First-principles data

Q: What does HSEsol give for LiMgLa2Ir2Si4 [No. 21]?
A: The computed electronic band gap is 0.00 eV.

In the lab, unstrained ZnSnSb2 (chalcopyrite, I-42d) shows a band gap of 0.4 eV.
Task: estimate the HISS result for ZnSnSb2 [I-42d] (+0.8% uniaxial strain along [110]).
Answer: computed electronic band gap 0.85 eV

Task: estimate the PBEsol result for Sr6TaO8 [Fm-3m] (-3% biaxial strain in the (001) plane, other dimensions held).
Answer: computed electronic band gap 0.00 eV

Q: What does HSE06 give for BaGd2Se3 [No. 12] (+0.8% (100) biaxial strain)?
A: The computed electronic band gap is 0.00 eV.

Q: What does SCAN give for Rb3TlNa2Li2Te4 [No. 42]?
A: The computed electronic band gap is 2.39 eV.

Task: estimate the HSE06 result for Y2ScInN4 [Cmmm].
Answer: computed electronic band gap 1.91 eV

Experimentally, MnAl6 (Cmcm) has a band gap of 0 eV (metallic, no gap).
Task: estimate the TM result for orthorhombic MnAl6.
Answer: computed electronic band gap 0.00 eV

Task: estimate the evGW0@r2SCAN result for Ga6Al2Se5S3 [P3m1] (at 4 GPa).
Answer: computed electronic band gap 1.59 eV

Task: estimate the LDA+U result for C14H26NiO6 [No. 2].
Answer: computed electronic band gap 2.80 eV

Q: What does optB88-vdW give for CuAgSb2O4 [No. 31]?
A: The computed electronic band gap is 0.15 eV.

In the lab, Y3GaO6 (Cmc21) shows a band gap of 5.49 eV (powder, UV-visible absorption).
Task: estimate the DD-r2SCANH result for Y3GaO6 [No. 36].
Answer: computed electronic band gap 6.48 eV

Q: What does MS0 give for Mg4Rh2PtAu [R-3m] (+1% biaxial strain in the (0001) plane)?
A: The computed electronic band gap is 0.00 eV.

Q: What does r2SCAN give for TaPd4 [I4/m]?
A: The computed electronic band gap is 0.00 eV.

Task: estimate the r2SCAN result for TaWCo2 [P21/m].
Answer: computed electronic band gap 0.00 eV

Task: estimate the PBEsol result for YAuSnS3 [No. 63] (+0.75% (001) biaxial strain).
Answer: computed electronic band gap 0.72 eV

Q: What does DD-RSH-CAM give for BaTiAs2O8 [No. 147]?
A: The computed electronic band gap is 6.27 eV.

Task: estimate the HISS result for C3H6N8 [No. 2] (-1% (001) biaxial strain).
Answer: computed electronic band gap 5.80 eV

Task: estimate the HSE06 result for Ti3TaRu3Co [No. 99].
Answer: computed electronic band gap 0.00 eV

Q: What does rVV10 give for TiVS4 [P-3m1]?
A: The computed electronic band gap is 0.00 eV.

Q: What does HSE06 give for MgZnCo4S8 [No. 216] (-3% (111) biaxial strain)?
A: The computed electronic band gap is 1.48 eV.

Q: What does WC give for Ga3AsBi2 [No. 123]?
A: The computed electronic band gap is 0.00 eV.

Q: What does SCAN give for CsCd4N2As [No. 123]?
A: The computed electronic band gap is 0.00 eV.

Task: estimate the HSE06 result for Cd3Pb4S3Se4 [R3m].
Answer: computed electronic band gap 1.10 eV

Task: estimate the DD-RSH-CAM result for Ni2SiO4 [No. 227].
Answer: computed electronic band gap 6.17 eV